Calculated properties

Cu2MgSiSeS3 (Cm) by r²SCAN, averaged at 300 K, over all directions -> average effective mass of holes 1.23 m_0
K2ZnS2 (Ibam) by hybrid DFT (HSE06) -> computed bandgap energy 3.81 eV; vs measured: optical gap = 3.9 eV (powder, diffuse reflectance)
ordered HgTe0.25Se0.25S0.5 (I-42m) by HSEsol -> average volume per atom 27.9 Å3/atom
Ni3Sn4 (C2/m) by r²SCAN+rVV10 -> magnetic moment per atom 0.00 Bohr magnetons per atom
Mg2ZrN2 (P-3m1) by r²SCAN+rVV10 -> formation energy from the elements -1.25 eV/atom
Lu3Si4 (Immm), (100) surface by DFT (r2SCAN) -> γ_surf 1.17 J/m²
(101)-oriented Y2FeSbO7 surface (Imma) by DFT (r2SCAN) -> γ_surf 1.41 J/m²
kesterite Ag2ZnSiSe4 by r²SCAN+rVV10 -> formation energy E_f of the most favorable swap defect between two different elements 0.52 eV
SrLaPt (Pmmn) by r²SCAN+rVV10 -> average volume per atom 36.6 Å3/atom
Li2PdO2 (Immm), (011) surface by DFT (r2SCAN) -> γ_surf 0.65 J/m²
(11-24)-oriented ScVB4 surface (P6/mmm) by DFT (PBEsol) -> γ_surf 3.20 J/m²
(211)-oriented Cu3Au-type Pt3Sn surface by r²SCAN+rVV10 -> γ_surf 1.95 J/m²
(0001)-oriented Sc5Pb3 surface (P63/mcm) by r²SCAN+rVV10 -> vacuum work function 3.18 eV
Sr2Mg12Pt7 (P-6), compare: mixture by PBEsol against the same mixture relaxed again -> formation energy with respect to competing phases (PBEsol) 11 meV/atom
(110)-oriented Ag16InB15Se32 surface (I-4) by DFT (r2SCAN) (remark: perhaps lowered by a distortion) -> γ_surf 0.31 J/m²
(21-31)-oriented Ba2Mg15Al2 surface (R-3m) by DFT (r2SCAN) -> γ_surf 0.75 J/m²
LaRh3B (Pm-3m) by DFT (r2SCAN) (remark: the magnetic order is undecided) -> magnetic moment per atom 0.11 Bohr magnetons per atom
Sr2HgZn2(PO4)2(TeO3)2 (P21/c) by hybrid DFT (HSE06) -> computed bandgap energy 4.64 eV
half-Heusler ZrIrAs (F-43m) by DFT (r2SCAN) -> formation energy E_f of the most favorable swap defect between two different elements 4.11 eV
Sr3Si4 (Immm) by DFT (r2SCAN) -> shear elastic modulus 37 GPa, tensile modulus 90 GPa
CsCdP (P4/nmm) by r²SCAN+rVV10 -> formation energy from the elements -0.49 eV/atom
α-V2O5 (Pmmn) by r²SCAN+rVV10 -> separation between the self-trapped electron level and the bottom of the conduction band 0.50 eV, self-trapping energy E_ST for electrons 0.14 eV, electron self-trapping energy at a metal or metalloid site 0.14 eV
YCoNi4 (P-6m2) by DFT (r2SCAN) -> mass per unit volume 7.93 g/cm^3, ΔE vs. competing phases 63 meV/atom, cohesive energy (E_coh) 4.78 eV/atom, DOS at E_F 1.01 per eV per atom
K2LiTa6O12(PO4)3 (P1) by hybrid DFT (HSE06) -> computed bandgap energy 4.74 eV